{"formula": "RuIr", "sg": "P4/mmm", "xc": "PET-OMAD-S (machine-learned potential)", "mean atomic volume [Å^3/atom]": 13.7}
{"formula": "Cd3S2Se", "sg": "P3m1", "case": "Cd_i^{0} defect, relative to the pure elements, supercell of 36 atoms", "xc": "LDA", "remark": "doubtful: it includes the strain energy of another functional's geometry", "E_f [eV]": 1.27}
{"formula": "Fe6AlInC2", "sg": "Fm-3m", "xc": "SevenNet-l3i5 (machine-learned potential)", "polycrystalline shear modulus in the Voigt-Reuss-Hill approximation [GPa]": 70.29, "aggregate Young's modulus Y (VRH) [GPa]": 191.9, "largest normal-mode wavenumber at the simulation cell's Brillouin-zone center [1/cm]": 740.0, "E_mix (ref. Fe3AlC and Fe3InC, both Pm-3m) [meV per atom]": 2.563, "polycrystalline Poisson's ratio ν (Hill average)": 0.365, "longitudinal wave speed c_L in a polycrystal [km/s]": 6.625}
{"formula": "(11-20)-oriented Ni2AsBi surface", "sg": "P-6m2", "case": "7.6-Å-thick slab", "xc": "PBEsol", "electron work function [eV]": 4.59}
{"formula": "SrB6", "sg": "Pm-3m", "case": "(110) surface, 8.9 Å film", "xc": "HSE03", "calculated band gap E_g [eV]": 0.00, "experimental value": "bulk SrB6 (cubic hexaboride, Pm-3m): band gap 1.15 eV (single crystal, ARPES)"}
{"formula": "C15 ScAl2", "sg": "Fd-3m", "xc": "PET-OMAD-S (machine-learned potential)", "mean atomic volume [Å^3/atom]": 17.8}
{"formula": "Hf2NbN3", "sg": "Immm", "case": "neutral N vacancy (site 2 of 2), 30-atom cell", "xc": "PBE", "DOS within ~0.4 eV of E_F [states/eV per atom]": 0.359}
{"formula": "(110)-oriented CoNiAl2 surface", "sg": "P4/mmm", "case": "8.2-Å-thick slab", "xc": "PBE", "electron work function [eV]": 4.80}
{"formula": "SnHfSiO6", "sg": "P2", "xc": "PBEsol", "calculated density [g/cc]": 3.889, "nearest-neighbor distance averaged over all atoms [Å]": 1.760, "a-axis lattice constant [Å]": 5.597, "b [Å]": 6.310, "lattice constant c [Å]": 5.710, "β (conventional cell) [°]": 116.9}
{"formula": "La2SO6", "sg": "C2/c", "xc": "MACE-MPA-0+D3(BJ) (machine-learned potential)", "mean atomic volume [Å^3/atom]": 13.6}
{"formula": "Na3ZrF8", "sg": "Cmcm", "case": "V_Na^{0} defect (site 2 of 2), relative to the pure elements, supercell of 24 atoms", "xc": "PBE", "E_f [eV]": 5.72}
{"formula": "TaNbP2", "sg": "Cm", "xc": "PET-OMat-S (machine-learned potential)", "mean atomic volume [Å^3/atom]": 16.0}
{"formula": "(010)-oriented Ga2AlN3 surface", "sg": "Imm2", "case": "19.1-Å-thick slab", "xc": "MACE-MPA-0 (machine-learned potential)", "surface formation energy [J/m^2]": 1.59}
{"formula": "VF4", "case": "freestanding sheet", "xc": "RPBE", "IP [eV]": 7.37}
{"formula": "rock-salt SrTe", "sg": "Fm-3m", "xc": "HSEsol", "calculated band gap E_g [eV]": 2.32, "experimental value": "smallest direct gap 3.6 eV (optical spectroscopy)"}
{"formula": "(100)-oriented Zr2Ti2NbN5 surface", "sg": "C2/m", "case": "13.4-Å-thick slab", "xc": "PBEsol", "DOS within ~0.2 eV of E_F [states/eV per atom]": 0.467}
{"formula": "GaAl3N4", "sg": "Pmn2_1", "case": "Al_Ga^{0} defect, 32-atom supercell", "xc": "PBEsol", "mean outward displacement of first-shell atoms from the defect site [Å]": -0.043, "maximum host-atom displacement Δr_max [Å]": 0.049}
{"formula": "Rb2PdC2", "sg": "P-3m1", "xc": "HSE06@PBE", "calculated band gap E_g [eV]": 2.45, "experimental value": "optical gap 2.77 eV (at the absorption edge's inflection point, at an unstated temperature, by diffuse reflectance, on a powder)"}
{"formula": "Sc2GaAlO6", "sg": "R3", "xc": "MACE-MPA-0 (machine-learned potential)", "B_0 [GPa]": 175}
{"formula": "Ge3Si7", "sg": "P1", "case": "Sb_Ge defect (site 3 of 3), 1 out of 9", "xc": "PBEsol", "remark": "doubtful: the k-points may have missed a band edge, or a crossing of bands", "calculated widest DOS gap near the Fermi level E_F [eV]": 0.369, "calculated highest occupied to lowest unoccupied eigenvalue gap [eV]": 0.000, "experimental value": "Si0.70Ge0.30 (alloy, amorphous): optical gap 1.5 eV (film, hydrogenated amorphous alloy)"}
{"formula": "(010)-oriented Zr2NbCN2 surface", "sg": "Imm2", "case": "6.8-Å-thick slab", "xc": "PBEsol", "remark": "doubtful", "DOS within ~0.2 eV of E_F [states/eV per atom]": 0.293}
{"formula": "Ni2CuSn", "sg": "Amm2", "xc": "PBE", "DOS within ~0.4 eV of E_F [states/eV per atom]": 0.607}
{"formula": "orthorhombic PtSi", "sg": "Pnma", "case": "(010) surface, 5.4 Å film", "xc": "LDA", "DOS within ~0.2 eV of E_F [states/eV per atom]": 0.406}
{"formula": "(100)-oriented Nb2WMo2 surface", "sg": "C2/m", "case": "19.5-Å-thick slab", "xc": "revPBE", "DOS within ~0.2 eV of E_F [states/eV per atom]": 0.618}